Computed values

vdW-DF2 run on Hg₃Se₂Te₂Zn (Pm), point defect I_Te (next to 4 Hg), 1 in 8 (remark: doubtful: it includes the strain energy of another functional's geometry) finished: substitution energy = -0.74 eV
r²SCAN run on S₄Se₄Sn₃W (R3m), neutral point defect v_S (next to 3 Sn), 48-atom cell, from the pure elements finished: defect formation enthalpy ΔH_f = -0.12 eV
BLYP run on Au2Ag8InSn (P-1) (remark: doubtful: it includes the strain energy of another functional's geometry) finished: enthalpy of formation = 0.11 eV/atom
PBEsol run on cesium hexachloroplumbate(IV) (Cs₂PbCl₆) (P3̄m1) finished: volume = 31.2 A^3/atom; vs experimental value: Cs2PbCl6 (Fm-3m): volume = 31.57 Å³/atom (diffraction)
PBEsol run on stannite Cu2CdGeSe4 (I-42m), N substituting for Se, 1 in 16 finished: substitution energy = 1.81 eV
BEEF-vdW run on Ti2PdGe2 (P4/mbm) finished: volume = 16.1 A^3/atom
PBEsol run on GdNbO4 (C2/c), (110) surface, 9.6 Å film finished: γ_surf = 1.08 J/m²
vdW-DF3-opt2 run on AuBa₃Ga (Fmmm), neutral point defect v_Ba (4-fold site), 30-atom cell finished: near-Fermi-level density of states (DOS, window half-width ≈ 0.4 eV) = 0.859 states/eV per atom